DFT (r2SCAN) gives a (010)-oriented surface of orthorhombic HfTiC (Cmmm) (thickness t = 11.5 Å) an E$_{vac}$ − E$_{F}$ of 3.55 eV. DFT (PBEsol) gives the (11-20) surface of NbBSi2 (R3m) (7.8 Å film) an E$_{vac}$ − E$_{F}$ of 4.39 eV. DFT (PBEsol) predicts that a (010)-oriented surface of orthorhombic TiVSi$_{4}$ (Amm2) (thickness t = 5.2 Å) has an E$_{vac}$ − E$_{F}$ of 4.58 eV. DFT (PBEsol) predicts that a (001)-oriented surface of tetragonal NiCu (P4/nmm) (thickness t = 14.1 Å) has an E$_{vac}$ − E$_{F}$ of 4.74 eV. PBEsol+D3 predicts that a 2D sheet of trigonal GeSSe (P3m1) (2 ML) (remark: doubtful) has an E$_{vac}$ − E$_{F}$ of 5.54 eV. r2SCAN+SOC predicts that a (0001) film of TaSi2 (about 11 Å thick, with Mo for the outermost Ta) has an E$_{vac}$ − E$_{F}$ of 4.43 eV. DFT (PBEsol) predicts that a (100)-oriented surface of orthorhombic TiVO$_{4}$ (Cmmm) (thickness t = 12.9 Å) has an E$_{vac}$ − E$_{F}$ of 5.73 eV. DFT-LDA predicts that a 2D sheet of 1T-Nb$_{2}$CS$_{2}$ (2 ML) has an E$_{vac}$ − E$_{F}$ of 5.79 eV. RPBE gives a (101)-oriented surface of tetragonal Zr$_{2}$Si (dizirconium silicide) (I4/mcm) (thickness t = 10.3 Å) an E$_{vac}$ − E$_{F}$ of 2.77 eV. DFT (PBE) predicts that a (100)-oriented surface of orthorhombic MgNi$_{2}$P (Pnma) (thickness t = 9.6 Å) has an E$_{vac}$ − E$_{F}$ of 3.53 eV. r2SCAN+rVV10 predicts that a sheet of CuSe (Pmmn) (3 layers) has an E$_{vac}$ − E$_{F}$ of 5.14 eV. DFT (PBEsol) predicts that the (100) surface of MnP-type FeP (Pnma) (5.1 Å film) (remark: not the ground state) has an E$_{vac}$ − E$_{F}$ of 5.10 eV. DFT-LDA predicts that a 2D sheet of monoclinic Hf$_{2}$TiSe$_{6}$ (C2/m) (layer number N = 1) has an E$_{vac}$ − E$_{F}$ of 5.49 eV. DFT (PBE) predicts that the (10-10) surface of alpha-MnTe (P63/mmc) (11.0 Å film) (remark: not the ground state) has an E$_{vac}$ − E$_{F}$ of 4.67 eV. Measurements on MnTe (P63/mmc) find a work function of 5.14 eV (film, UPS). DFT (PBEsol) predicts that the (110) surface of LiBi (P4/mmm) (11.8 Å film) has an E$_{vac}$ − E$_{F}$ of 3.97 eV. DFT (PBEsol) gives a (010)-oriented surface of rhombohedral InGaN$_{2}$ (R$\bar{3}$m) (thickness t = 7.9 Å) an E$_{vac}$ − E$_{F}$ of 4.45 eV. DFT (PBE) predicts that the (100) surface of TaAs (I41md) (8.6 Å film) has an E$_{vac}$ − E$_{F}$ of 4.75 eV. WC predicts that a thin (110)-oriented layer of W (tungsten) (slab thickness of about 11 Å) has an E$_{vac}$ − E$_{F}$ of 4.86 eV. LAK gives substitutional Si in a sheet of C (carbon) (doped with 1.85% silicon) an E$_{vac}$ − E$_{F}$ of 4.20 eV. DFT (r2SCAN) predicts that a (101)-oriented surface of tetragonal NiIn$_{2}$ (I4/mcm) (thickness t = 6.3 Å) has an E$_{vac}$ − E$_{F}$ of 4.32 eV. DFT (PBEsol) predicts that the (001) surface of B20 MnSi (P213) (6.7 Å film) has an E$_{vac}$ − E$_{F}$ of 4.37 eV. DFT-LDA predicts that a (001) film of CoPt (about 9 Å thick ({311} on the underlying cubic axes)) has an E$_{vac}$ − E$_{F}$ of 5.38 eV. DFT (PBEsol) gives a (010)-oriented surface of monoclinic IrAl$_{3}$ (C2/m) (thickness t = 7.3 Å) an E$_{vac}$ − E$_{F}$ of 4.46 eV. DFT (PBEsol) predicts that a thin (100)-oriented layer of WGeSi (thickness ≈ 8 Å, Pd substituted for the outermost Ge) has an E$_{vac}$ − E$_{F}$ of 4.69 eV. DFT (r2SCAN) predicts that a (11$\bar{2}$0)-oriented surface of hexagonal ThAg$_{2}$ (P6/mmm) (thickness t = 9.6 Å) has an E$_{vac}$ − E$_{F}$ of 3.75 eV. DFT (PBEsol) gives a (110)-oriented surface of tetragonal TiNb (I4$_{1}$/amd) (thickness t = 4.6 Å) an E$_{vac}$ − E$_{F}$ of 4.43 eV. DFT (PBEsol) gives a (010)-oriented surface of h-TiAl$_{2}$ (thickness t = 6.0 Å) an E$_{vac}$ − E$_{F}$ of 4.29 eV. DFT-LDA gives the (001) surface of YB12 (Fm-3m) (7.5 Å film) an E$_{vac}$ − E$_{F}$ of 5.42 eV. In the lab, YB12 (Fm-3m) shows a work function of 4.59 eV (298 K). WC gives a (111)-oriented surface of fcc nickel (thickness t = 10.2 Å) an E$_{vac}$ − E$_{F}$ of 5.21 eV. In experiments on it, the work function is 5.36 eV (fcc, (111) face). DFT-LDA gives the (001) surface of CrB-type CaSi (Cmcm) (7.7 Å film) an E$_{vac}$ − E$_{F}$ of 3.67 eV. DFT (r2SCAN) gives a (0001)-oriented surface of hcp copper (thickness t = 12.3 Å) an E$_{vac}$ − E$_{F}$ of 4.86 eV. Experiment gives Cu (Fm-3m) a work function of 4.6 eV (typical value). vdW-DF-cx gives a sheet of VSnS4 (P2/m) (2 layers) an E$_{vac}$ − E$_{F}$ of 5.89 eV.